Calculated properties

r²SCAN gives HfTiC2 (#166) a ΔHf of -1.07 eV/atom.
SevenNet-l3i5+D3(BJ) (machine-learned potential) predicts that BaAgAs (P63/mmc) (-1.5% uniaxial strain along [0001]) has an atomic volume of 27.1 Å3/atom. Experiment gives unstrained BaAgAs (P63/mmc) a volume of 27.32 Å³/atom (diffraction).
SevenNet-l3i5 (machine-learned potential) predicts that CoNiIn (#156) (+2% biaxial strain in the (0001) plane) has an E_strain of 8.054 meV atom⁻¹ and an average in-plane normal stress (+ tensile, − compressive) of 4.541 GPa.
GGA-PBEsol gives ScGa2AlN4 (#65) an atomic volume of 9.6 Å3/atom.
rev-vdW-DF2 gives HgBiS2 (#156) (on the lattice of InBiS2) a calculated electronic band gap of 0.00 eV.
PBE+U gives Bi2RuAlO6 (#123) (at 8 GPa) a net spin moment of 0.10 μ_B/atom.
DFT-LDA predicts that ReMo3S8 (#44) has a density of states within about 0.4 eV of the Fermi energy of 0.235 states/eV per atom.
GGA-PBE predicts that spinel cadmium thiochromite has a net spin moment of 0.86 μ_B/atom. As measured, it has a saturation moment per atom of 0.86 μB (spinel).
DFT-LDA gives θ-aluminium oxide (#12) (+3% shear strain between [010] and [100]) an average distance from each atom to its closest neighbor of 1.782 angstrom, a shortest O nearest-neighbour distance of 1.753 angstrom and a distance from oxygen to the furthest atom in its first coordination sphere of 1.994 angstrom.
r2SCAN+SOC predicts that ScInTe3 (#156) has a hole effective mass mh* harmonically averaged over directions of 0.545 mₑ.
GGA-PBE gives IrPtGeSi (#6) a unit-cell parameter a of 5.527 angstrom, a b of 3.634 angstrom, a unit cell dimension c of 6.221 angstrom, a mass per unit volume of 12.97 g/cm³, an average distance from each atom to its closest neighbor of 2.444 angstrom and a ∠(a, c) of the conventional cell of 90.15 degrees.
PBE+D3(BJ) predicts that ZrTiSn2Se8 (P2/m) has a ΔHf of -0.73 eV/atom.
DFT-LDA predicts that HfMoS4 (#6) (remark: doubtful: it includes the strain energy of another functional's geometry) has a ΔHf of -1.19 eV/atom.
SevenNet-0 (machine-learned potential) predicts that a sheet of tin(II) selenide (+1.2% biaxial strain in its plane) has a minimum optical phonon frequency ω_min at the Γ point (imaginary modes negative) of 40.34 cm-1.
GGA-PBE gives SrCaRu2O6 (#121) (+1% biaxial strain in the (001) plane) a unit-cell parameter a of 5.544 angstrom, a unit cell dimension c of 7.932 angstrom, a mass per unit volume of 5.801 g/cm³, an average distance from each atom to its closest neighbor of 2.097 angstrom, a shortest Ca nearest-neighbour distance of 2.423 angstrom and a distance from calcium to the furthest atom in its first coordination sphere of 2.423 angstrom.
LAK predicts that B1 germanium carbide has a density of states within about 0.2 eV of the Fermi energy of 0.374 states/eV per atom and an average Fermi velocity of 6.982 10⁵ m/s.
PBE+D3(BJ) predicts that WMoS2Te2 (#187) (remark: doubtful) has a Hill shear modulus of 28.18 GPa, a Hill-averaged Young's modulus of 72.80 GPa, a single-crystal elastic constant C11 of 136.6 GPa, a single-crystal elastic constant C12 of 94.61 GPa, a single-crystal elastic constant C13 of 13.93 GPa and a single-crystal elastic constant C33 of 71.86 GPa.
MACE-MPA-0 (machine-learned potential) gives Ti2HgN2 (#99) (remark: without LO-TO splitting) a highest Γ-point phonon frequency of 520 cm-1.
SevenNet-l3i5 (machine-learned potential) predicts that HfSiC2 (#186) has a ΔHf of -0.04 eV/atom.
GGA-PBE gives CsMgF3 (Pm-3m) (-3% uniaxial strain along [111]) a calculated lowest direct bandgap of 6.571 eV.
rigid-ion Morse (force field) predicts that magnesium metatitanate (#140) (remark: without LO-TO splitting) has a highest Γ-point phonon frequency of 945 cm-1. Measurements on MgTiO3 (R-3) find a highest zone-centre phonon of 714 cm⁻¹ (powder, 293 K, Raman spectroscopy).
GGA-PBEsol gives LaGa3 (#221) a minimum optical phonon frequency ω_min at the Γ point (imaginary modes negative) of 56.99 cm-1.
HSE06@PBE gives a sheet of WMoS4 (+3% uniaxial strain in its plane, at right angles to a shortest lattice vector) an ionisation energy of 6.02 eV.
PBE+U gives GdNdPb9 (#59) a ΔHf of -0.10 eV/atom.
rev-vdW-DF2 gives CdPbO2 (#99) (at 3 GPa) a unit-cell parameter a of 4.238 angstrom, a unit cell dimension c of 3.641 angstrom, a mass per unit volume of 8.930 g/cm³, an average distance from each atom to its closest neighbor of 2.261 angstrom, a shortest Cd nearest-neighbour distance of 2.213 angstrom and a distance from cadmium to the furthest atom in its first coordination sphere of 2.213 angstrom.
GGA-PBEsol gives Ag2TaNbO6 (#225) a calculated lowest direct bandgap of 1.649 eV.
GGA-PBE predicts that vacancy-ordered double perovskite cesium tin(IV) bromide (#225) has a calculated electronic band gap of 1.34 eV.
r²SCAN gives Cd2SSe (#187) (+1.2% biaxial strain in the (0001) plane) a unit-cell parameter a of 3.980 angstrom, a unit cell dimension c of 6.507 angstrom, a mass per unit volume of 6.247 g/cm³, an average distance from each atom to its closest neighbor of 2.802 angstrom, a shortest Cd nearest-neighbour distance of 2.788 angstrom and a distance from cadmium to the furthest atom in its first coordination sphere of 3.348 angstrom.
GGA-PBEsol gives Fe7Ni (P-6m2) (-2% uniaxial strain along [0001]) a unit-cell parameter a of 2.440 angstrom, a unit cell dimension c of 15.22 angstrom, a mass per unit volume of 9.511 g/cm³, an average distance from each atom to its closest neighbor of 2.354 angstrom, a shortest Fe nearest-neighbour distance of 2.336 angstrom and a distance from iron to the furthest atom in its first coordination sphere of 2.440 angstrom.
GGA-PBE predicts that MgMn6Sn6 (#191) (spins alternating (0001) planes) has a density of states within about 0.4 eV of the Fermi energy of 0.721 states/eV per atom and a highest spin magnetic moment among all atomic sites of 2.279 μB. Measurements on MgMn6Sn6 (P6/mmm) find an ordered moment of 2.32 μB (powder, for Mn, 2 K, neutron diffraction).
GGA-PBE predicts that NbSi5C6 (P3m1) (-0.8% biaxial strain in the (0001) plane) has a density of states within about 0.4 eV of the Fermi energy of 0.199 states/eV per atom.
GGA-PBEsol gives beta-lead difluoride an electron band mass of 0.68 mₑ.